First-principles data

| crystal | symmetry | observed | method | volume per atom [Å^3/atom] |
|---|---|---|---|---|
| Er₃Pt₂Si₃ | Cmcm | - | r²SCAN | 19 |
| La3RhSn | Pnma | - | r²SCAN | 33 |
| NiCu₂Zn | P4/mmm | volume 12.01 Å³/atom (diffraction) | r²SCAN | 12 |
| YSI | Pmmn | - | rev-vdW-DF2 | 34 |